We ran r2SCAN+D3(BJ) on SiF4 (C2/c) (remark: doubtful) and found that its atomic volume is 14 A^3/atom. Experiment gives SiF4 (I-43m) a volume of 15.83 Å³/atom (diffraction). When FeCr$_3$ (Cmcm) (-1.6% equibiaxial strain in (001)) is calculated with MEAM (force field), the atomic volume is 12 A^3/atom.